Compound & Space group & System & Method & Remark & Result & experiment \\
\hline
Ga4AlN4P & R3m, no. 160 & neutral Vac_Ga (site 1 of 4), 30-atom cell & DFT-PBEsol & - & maximum host-atom displacement Δr_max 0.672 Å & - \\
ordered Zr0.5Ti0.5Si2 (010) surface & Amm2, no. 38 & 3.6 Å film & optB88-vdW & doubtful: it includes the strain energy of another functional's geometry & surface energy per unit area 2.08 J/m² & - \\
TaNbCN & P3m1, no. 156 & neutral N_i, 36-atom cell, from the pure elements & PET-OMAD-S (machine-learned potential) & doubtful & ΔEf 1.76 eV & - \\
PtCuS2 & P4/mmm, no. 123 & - & DFT (r2SCAN) & doubtful & D(E) averaged from about 0.4 eV below to about 0.4 eV above EF 0.522 states/eV per atom & - \\
Ga2Al2SiO8 & C2/m, no. 12 & - & DFT (LDA) & - & theoretical E_gap 3.24 eV & - \\
TaW2ReSe8 & Pmm2, no. 25 & - & PBE+D3(BJ) & - & cell length a 3.329 Å; unit-cell parameter b 12.46 Å; cell length c 5.732 Å & - \\
vanadium aluminum carbide MAX phase (10-10) surface & P63/mmc, no. 194 & 10.1 Å film & DFT (LDA) & doubtful: it includes the strain energy of another functional's geometry & surface energy per unit area 3.52 J/m² & - \\
In9Ga3Se6Te5S & P31m, no. 157 & - & PBE+D3(BJ) & - & ρ_calc 5.393 g/cc; mean NN distance 2.661 Å; cell length a 7.070 Å; cell length c 16.97 Å; mean nearest-neighbour (NN) distance of sulfur for a coordination number of 3 2.535 Å; mean nearest-neighbour (NN) distance of tellurium for a coordination number of 3 2.817 Å & - \\
W3MoSe3S3Te2 & Pm, no. 6 & - & r2SCAN+D3(BJ) & - & formation energy from the elements -0.61 eV per atom & - \\
Ta2WMo2 & Fmmm & (010) surface, 6.9 Å film & DFT-PBEsol & - & surface energy per unit area 3.08 J/m² & - \\
AgTlSe (010) surface & Pnma, no. 62 & 6.9 Å film & DFT (r2SCAN) & - & IP 4.90 eV & - \\
ilmenite-type lithium tantalate & - & - & DFT (r2SCAN) & - & formation energy from the elements -2.89 eV per atom & LiTaO3 (rhombohedral, R3c): formation enthalpy = -1416 kJ/mol (powder, 298 K, oxide melt solution calorimetry with thermochemical cycle) \\